- MgTe (R3m, rhombohedral): PET-OMAD-S (machine-learned potential) volume 33.3 Å³ per atom [lab value: MgTe (P63mc): volume = 32.42 Å³/atom (diffraction)]
- MgMoCu2 (P4/mmm, tetragonal): GGA-PBEsol energy of formation 0.14 eV per atom
- SrAl4O7 (C2/c, monoclinic), +1% biaxial strain in the (001) plane: rigid-ion Morse (force field) energy relative to the unstrained cell 1.618 meV/atom, mean in-plane stress, positive in tension 2.033 GPa
- BaSr2Mn2O8 (R3m, rhombohedral): r2SCAN+rVV10 (remark: doubtful) hole mass (harmonic mean over directions) 2.557 m_e
- AgSn2As3 (Cc): GGA-PBEsol volume 27.3 Å³ per atom
- KNa2CuO2 (I4/mmm, tetragonal): r²SCAN volume 16.2 Å³ per atom
- Mg2AuAg (Fm-3m, cubic): r²SCAN energy of formation -0.43 eV per atom
- Ag4Ta2AsPO12 (P1): SevenNet-l3i5 (machine-learned potential) volume 14.9 Å³ per atom
- NaTl3Br4 (Cmmm), +2% uniaxial strain along [010]: GGA-PBEsol lowest optical phonon at the zone centre (negative if imaginary) 23.74 cm⁻¹, mean electronic relative permittivity 4.713, long-wavelength refractive index (mean over directions) 2.171
- ZnSiN2 (I-42d, tetragonal): WC mean electron mass 0.35 electron masses
- Cs2KCl3 (P-3m1, trigonal): evGW@r2SCAN calculated smallest direct gap 8.558 eV
- ordered GaP0.2As0.8 (I-4m2, tetragonal), +1.6% biaxial strain in the (001) plane: r²SCAN lowest optical phonon at the zone centre (negative if imaginary) 65.63 cm⁻¹